Computed values

Formula  Space group  Case  Method  Result  experiment
Ba1 In1 Pd1 Zn1  R3m, no. 160  using the BaAuZnIn cell parameters  HSE06 hybrid DFT  N(E) within ~0.2 eV of E_F 0.497 states/eV per atom; mean Fermi speed 5.418 10⁵ m/s  -
silver(III) oxide  Fdd2, no. 43  ε_[001] = +1.5%, uniaxial  SevenNet-l3i5+D3(BJ) (machine-learned potential)  cell volume per atom 13 A^3/atom  unstrained Ag2O3 (Fdd2): volume = 12.36 Å³/atom (diffraction)